Simulation summary

compound; symmetry; system; method; remark; result; experiment
BiInS3; Cm; -; r2SCAN+D3(BJ); -; harmonic average of the effective mass of holes over crystal directions 1.206 m₀; -
Cd4S3O; Pm-3m; -; DFT-LDA; doubtful; N(E) within ~0.4 eV of EF 0.076 states/eV per atom; -
Sn3Si2; Cm; neutral vacancy on the Sn sublattice (site 1 of 6), 30-atom host supercell; r2SCAN meta-GGA; -; "mean outward relaxation of the nearest neighbours around the defect -0.693 angstrom; largest displacement magnitude among host-lattice atoms 2.720 angstrom"; -
H-phase Ti2AlN; -; (11-20) facet, film 4.5 angstroms in thickness; r2SCAN meta-GGA; -; surface energy 2.35 J m⁻²; -
Ti2CN; R-3m; (11-20) facet, film 4.5 angstroms in thickness; r2SCAN+D3(BJ)-ATM; -; workfunction 3.84 eV; -
Sr2Ca2AsPBr2; I4/mmm; -; GGA-PBE; -; volume 29.4 Å^3/atom; -
BaCaZr2O6; I-42m; -; GGA-PBEsol; -; enthalpy of formation -3.35 eV per atom; -
VTaNbC3; P3m1; -; r2SCAN+rVV10; -; N(E) within ~0.4 eV of EF 0.422 states/eV per atom; -
Ga3Al2P5; R3m; (11-20) facet, film 7.8 angstroms in thickness; GGA-PBE; -; calculated band gap 1.33 eV; -
MgZn3O4; Pm; neutral Zn vacancy (site 3 of 3), 32-atom cell; GGA-PBE; -; "calculated width of the largest electronic gap close to EF 1.510 eV; calculated highest occupied to lowest unoccupied eigenvalue gap 0.000 eV"; MgZn3O4 (alloy, P63mc): band gap = 3.83 eV (film, optical absorption)
TaNbO5; Pmn2_1; -; HSEsol; -; "calculated width of the largest electronic gap close to EF 3.374 eV; calculated highest occupied to lowest unoccupied eigenvalue gap 3.374 eV"; -
dizirconium silicide; I4/mcm; -; GGA-PBEsol; -; N(E) within ~0.2 eV of EF 0.536 states/eV per atom; -
K4P3; Cmcm; -; PBE+D3(BJ); -; volume 28.7 Å^3/atom; volume = 29.86 Å³/atom (diffraction)
ScSnSe2I; I-4m2; (100) surface, 4.5 Å film; PET-OMat-S (machine-learned potential); -; surface energy 0.16 J m⁻²; -
LaPdCu4; R3m; neutral Pd vacancy, 24-atom cell; GGA-PBE; doubtful; N(E) within ~0.4 eV of EF 0.447 states/eV per atom; -
2H-SnS2; P-3m1; Sb substituting for Sn, under -1.2% of biaxial strain in the (0001) plane, 1 in 9; DFT-LDA; doubtful; "total magnetic moment per cell 0.000 μB; highest spin magnetic moment among all atomic sites 0.000 μB"; -
Y3TlZnAs4; P-43m; -; rev-vdW-DF2; -; harmonic average of the effective mass of holes over crystal directions 0.786 m₀; -
3R-moly disulfide; R3m; 2D sheet, 3 monolayers; r2SCAN+D3(BJ); -; cleavage energy Ecl 0.46 J m⁻²; -
W2MoSi6; -; (100) film, about 12 Å thick ({112} on the underlying tetragonal axes); RPBE; -; N(E) within ~0.2 eV of EF 0.324 states/eV per atom; -
HgZnSeTe; P3m1; (11-20) facet, film 6.5 angstroms in thickness; GGA-PBEsol; -; E_vac − E_VBM 5.53 eV; -
TiNbRu2; P4/mmm; (110) facet, film 6.6 angstroms in thickness; DFT-LDA; doubtful: it includes the strain energy of another functional's geometry; surface energy 2.89 J m⁻²; -
WMoO6; Pm; 2D sheet, 1 monolayer; DFT-LDA; -; average electron effective mass 0.47 m₀; -
Rb3Ag2AuC6N6; P-1; -; PET-OMat-S (machine-learned potential); -; enthalpy of formation -0.13 eV per atom; -
CdZnO2; R3m; (11-20) surface, 5.1 Å film; HSE06 hybrid DFT; -; electron affinity χ 4.18 eV; -